DFT results

- trigonal Nb4Sr5O15 [P-3m1]: r2SCAN0 theoretical band gap 5.2 eV; vs experiment: Nb4Sr5O15 (P-3c1): optical gap 4.04 eV (at an unstated temperature, from the onset of diffuse reflectance, on a powder)
- tetragonal ordered CoGa0.75Al0.25 (110) surface [P4/mmm], film 10.0 angstroms in thickness: PBEsol theoretical band gap 0.0 eV
- hexagonal PdBaO3 (11-20) surface [P6_3mc], film 5.7 angstroms in thickness: HISS theoretical band gap 4.0 eV
- monoclinic Sb2Te3 [C2/m]: HSE06 theoretical band gap 0.4 eV; vs experiment: Sb2Te3 (tetradymite, R-3m): band gap 0.3 eV (298 K)
- orthorhombic ordered Cd0.5Zn0.5O (100) surface [Pna2_1], film 14.7 angstroms in thickness: HSE06 theoretical band gap 1.7 eV
- rhombohedral Mo2C (11-20) surface [R-3m], film 8.9 angstroms in thickness: HISS theoretical band gap 0.0 eV; vs experiment: bulk Mo2C (hexagonal, L'3 type, P63/mmc): band gap 0 eV (a metal, no gap)
- orthorhombic TiWO4 (100) surface [P2_12_12], film 11.6 angstroms in thickness: HSE06 theoretical band gap 0.0 eV
- hexagonal PtCo4Fe (10-10) surface [P6/mmm], film 10.4 angstroms in thickness: r2SCAN theoretical band gap 0.0 eV
- trigonal CdPb2SeTe2 [P3m1]: HSE06 theoretical band gap 0.7 eV
- tetragonal NbLaPO (100) surface [P4/nmm], film 10.0 angstroms in thickness: HISS theoretical band gap 0.0 eV
- trigonal Mo3V2Nb4 [P-3m1]: r2SCAN theoretical band gap 0.0 eV
- rhombohedral Cu3Sr (11-20) surface [R-3m], film 6.2 angstroms in thickness: HSE06 theoretical band gap 0.0 eV